Simulation summary

Calculations on 21R-ZnS (R3m configuration 1 prior to optimization) with DFT-r2SCAN yield a formation enthalpy of -1.0 eV per atom. When ZnS (zinc blende, F-43m) is measured, the formation enthalpy is -49.2 kcal/mol (298 K).
With DFT-r2SCAN, we obtain for NbTa2P3 in P-6 a formation enthalpy of -0.5 eV per atom.
With PBE+D3(BJ), we obtain for PtHfTe4 in P2/m a formation enthalpy of -0.5 eV per atom.
Calculations on rock-salt CdTe in Fm-3m with DFT-PBE yield a formation enthalpy of -0.3 eV per atom. As measured, CdTe (zincblende, F-43m) has a formation enthalpy of -100.8 kJ/mol (300 K).
With DFT-r2SCAN, we obtain for GeGaSb3Te7 in P3m1 (remark: doubtful: it includes the strain energy of another functional's geometry) a formation enthalpy of -0.1 eV per atom.
Calculations on ordered PbS0.2Te0.8 in I4/mmm with PET-OMAD-S (machine-learned potential) yield a formation enthalpy of -0.4 eV per atom.
Calculations on Sb4NI in P3m1 with DFT-PBE (remark: doubtful: it includes the strain energy of another functional's geometry) yield a formation enthalpy of 0.3 eV per atom.
With DFT-PBEsol, we obtain for SnCu2O4 in Fd-3m (remark: doubtful: it includes the strain energy of another functional's geometry) a formation enthalpy of -0.9 eV per atom.
Calculations on HfSSe in P-6m2 with PBE+D3(BJ) yield a formation enthalpy of -1.3 eV per atom.
With revPBE, we obtain for FeMgTe2 in P-4m2 (remark: not the ground state) a formation enthalpy of -0.3 eV per atom.
Calculations on In5Cu6Ag in P3m1 with DFT-PBEsol yield a formation enthalpy of 0.2 eV per atom.
Calculations on ZnPtSeTe in P4/mmm with SCAN (remark: doubtful: it includes the strain energy of another functional's geometry) yield a formation enthalpy of -0.3 eV per atom.
With DFT-PBE, we obtain for BiNiBa in Pnma a formation enthalpy of -0.4 eV per atom.
Calculations on In4PAsSb2 in R3m with PBE+D3(BJ) (remark: doubtful: it includes the strain energy of another functional's geometry) yield a formation enthalpy of -0.1 eV per atom.
Calculations on In6ClBr5 in C2/m with DFT (LDA) (remark: doubtful: it includes the strain energy of another functional's geometry) yield a formation enthalpy of -0.8 eV per atom.
Calculations on LiH2OCl in Cmcm with MACE-MPA-0+D3(BJ) (machine-learned potential) yield a formation enthalpy of -1.6 eV per atom. Experimentally, it has a formation enthalpy of -712.5 kJ/mol (powder, 298.15 K, National Bureau of Standards evaluation of thermochemical measurements).
Calculations on TiAl4C4 in P-3m1 with LAK (remark: doubtful: it includes the strain energy of another functional's geometry) yield a formation enthalpy of -0.3 eV per atom.
Calculations on SnTi2PbS6 in P4/mmm with DFT-PBE yield a formation enthalpy of -0.7 eV per atom.
Calculations on NbCuO3 in R-3 with DFT-PBEsol yield a formation enthalpy of -1.9 eV per atom.
With DFT-PBE, we obtain for Sc3LuN in Pm-3m a formation enthalpy of -0.6 eV per atom.
Calculations on SnGe3Si8 in P3m1 with SevenNet-l3i5 (machine-learned potential) yield a formation enthalpy of 0.1 eV per atom.
Calculations on Al3Co6TaTi2 in Pmm2 with DFT (LDA) (remark: doubtful: it includes the strain energy of another functional's geometry) yield a formation enthalpy of -0.4 eV per atom.
Calculations on W2Zr2S5Se3 in P3m1 with rev-vdW-DF2 (remark: doubtful: it includes the strain energy of another functional's geometry) yield a formation enthalpy of -1.0 eV per atom.
Calculations on GeSn2C3 in P3m1 with MACE-MPA-0 (machine-learned potential) (remark: doubtful: it includes the strain energy of another functional's geometry) yield a formation enthalpy of 0.9 eV per atom.